{"compound": "delafossite LaCuO2", "space_group": "R-3m", "system": "-1.5% biaxial strain in the (0001) plane", "experimental value": "unstrained LaCuO2 (R-3m): volume = 18.10 Å³/atom (diffraction)", "method": "MACE-MPA-0 (machine-learned potential)", "volume [A^3/atom]": 18.1}
{"compound": "ZnLa4HgSe8", "space_group": "I-4", "method": "r2SCAN0", "calculated minimum direct energy gap [eV]": 3.127}
{"compound": "Al3As5Ga3N", "space_group": "Pmm2", "method": "MACE-MPA-0 (machine-learned potential)", "remark": "without LO-TO splitting", "highest Γ-point phonon frequency [cm⁻¹]": 385}
{"compound": "CN2Ta3", "space_group": "Imm2", "method": "PET-OMat-S (machine-learned potential)", "ΔE_f [eV atom⁻¹]": -0.90}
{"compound": "ScGaN2", "space_group": "C2", "method": "DFT (PBEsol)", "calculated minimum direct energy gap [eV]": 1.763}
{"compound": "Al2CdCo2O7", "space_group": "C2/c", "method": "PBE+U", "unit cell dimension a [Å]": 13.13, "b lattice parameter [Å]": 9.253, "lattice constant c [Å]": 5.417, "conventional unit cell angle β [deg]": 107.9}
{"compound": "Al6NbW2", "space_group": "C222", "method": "DFT (PBEsol)", "density of electronic states g(E) within roughly 0.2 eV on either side of the Fermi level [states/eV per atom]": 0.767}
{"compound": "TaNbRu6", "space_group": "P4/mmm", "system": "-1.5% uniaxial strain along [100]", "method": "DFT (PBEsol)", "remark": "doubtful", "E_strained − E_unstrained [meV atom⁻¹]": 2.442}
{"compound": "Cd2LaN4Ta", "space_group": "I-4m2", "system": "at the lattice parameters of Ca2LaTaN4", "method": "WC", "density of electronic states g(E) within roughly 0.2 eV on either side of the Fermi level [states/eV per atom]": 0.051}
{"compound": "Zn3SiS", "space_group": "P3m1", "method": "revPBE", "volume [A^3/atom]": 20.2}
{"compound": "Hf2N4NbTi", "space_group": "Pmn2_1", "system": "+2% biaxial strain parallel to (001)", "method": "rSCAN", "density of electronic states g(E) within roughly 0.4 eV on either side of the Fermi level [states/eV per atom]": 0.362, "E_strained − E_unstrained [meV atom⁻¹]": 16.10, "mean in-plane stress σ_∥ (positive = tensile) [GPa]": 11.96}
{"compound": "AlGaN3Sc", "space_group": "P3m1", "method": "PW91", "calculated energy gap [eV]": 1.39}
{"compound": "antimony telluride (Sb2Te3)", "space_group": "R-3m", "system": "(0001)-plane biaxial strain: +3%, cell clamped out of plane", "method": "PBE+D3(BJ)", "E_strained − E_unstrained [meV atom⁻¹]": 16.58, "mean in-plane stress σ_∥ (positive = tensile) [GPa]": 2.654}
{"compound": "Hg3S2Se2Zn", "space_group": "I4/mmm", "method": "PET-OMAD-S (machine-learned potential)", "remark": "without LO-TO splitting", "highest Γ-point phonon frequency [cm⁻¹]": 241}
{"compound": "CuMn3O8Y", "space_group": "P3m1", "method": "PBE+U", "ΔE_f [eV atom⁻¹]": -2.08}
{"compound": "BST50 (BaSrTi2O6)", "space_group": "Fm-3m", "method": "DFT (PBE)", "unit cell dimension a [Å]": 7.970, "density ρ [g/cc]": 5.468, "average nearest-neighbor distance [Å]": 2.157}
{"compound": "indium fluoride (InF3)", "space_group": "R-3c", "experimental value": "volume = 15.19 Å³/atom (diffraction)", "method": "SevenNet-l3i5 (machine-learned potential)", "volume [A^3/atom]": 16.0}
{"compound": "CoNi2Ru", "space_group": "Cc", "system": "+2.4% [100] uniaxial strain", "method": "DFT (LDA)", "magnetic moment [μB per atom]": 0.65}
{"compound": "CdMg2Se4Zn", "space_group": "P3m1", "method": "BLYP+D3(BJ)", "remark": "without LO-TO splitting", "highest Γ-point phonon frequency [cm⁻¹]": 332}
{"compound": "AlN4Ti3", "space_group": "R-3m", "method": "r2SCAN+rVV10", "density of electronic states g(E) within roughly 0.2 eV on either side of the Fermi level [states/eV per atom]": 0.366}
{"compound": "Ta2CrN3", "space_group": "P-6", "method": "DFT (PBE)", "volume [A^3/atom]": 10.8}
{"compound": "CdAl4O7", "space_group": "C2/c", "system": "+1.2% uniaxial strain along [100]", "method": "DFT (r2SCAN)", "unit cell dimension a [Å]": 12.79, "b lattice parameter [Å]": 8.839, "lattice constant c [Å]": 5.411, "density ρ [g/cc]": 3.754, "average nearest-neighbor distance [Å]": 1.793, "distance from aluminum to the closest atom in its first coordination shell [Å]": 1.731}
{"compound": "manganese telluride (MnTe)", "space_group": "P6_3/mmc", "system": "+3.6% biaxial strain parallel to (0001)", "method": "DFT (LDA)", "magnetic moment [μB per atom]": 0.00}
{"compound": "FeCoNi2", "space_group": "Pmm2", "system": "+0.5% uniaxial strain along [001]", "method": "DFT (r2SCAN)", "density of electronic states g(E) within roughly 0.2 eV on either side of the Fermi level [states/eV per atom]": 0.902, "mean Fermi speed [10⁵ m/s]": 2.948, "spin polarization P close to the Fermi level [%]": -68.09, "largest on-site spin moment [Bohr magnetons]": 2.967}
{"compound": "La2Mg3Cd5", "space_group": "Amm2", "method": "DFT (r2SCAN)", "density of electronic states g(E) within roughly 0.2 eV on either side of the Fermi level [states/eV per atom]": 0.610}
{"compound": "Al5N6Y", "space_group": "R32", "method": "DFT (PBE)", "density ρ [g/cc]": 3.811, "average nearest-neighbor distance [Å]": 1.935, "unit cell dimension a [Å]": 5.927, "lattice constant c [Å]": 13.23, "avg. NN distance at the Y site (5 neighbors) [Å]": 2.237}
{"compound": "V4RuNi2Ge8", "space_group": "P-4m2", "method": "DFT (PBE)", "ΔE_f [eV atom⁻¹]": -0.10}
{"compound": "rock-salt lanthanum phosphide", "space_group": "Fm-3m", "method": "PET-MAD-S 1.6 (machine-learned potential)", "remark": "without LO-TO splitting", "highest Γ-point phonon frequency [cm⁻¹]": 186}
{"compound": "AlBi2FeO6", "space_group": "R3", "method": "vdW-DF-C09", "calculated energy gap [eV]": 0.75}
{"compound": "monoclinic InSe", "space_group": "C2/m", "method": "optB86b-vdW", "volume [A^3/atom]": 26.4}
{"compound": "GeSi7", "space_group": "R3", "system": "(0001)-plane biaxial strain: -4.5%, cell clamped out of plane", "method": "DFT (PBEsol)", "remark": "doubtful", "E_strained − E_unstrained [meV atom⁻¹]": 53.85}
{"compound": "AlGaInP3", "space_group": "Imm2", "method": "MS2", "hole effective mass (harmonic mean over directions) [mₑ]": 0.277}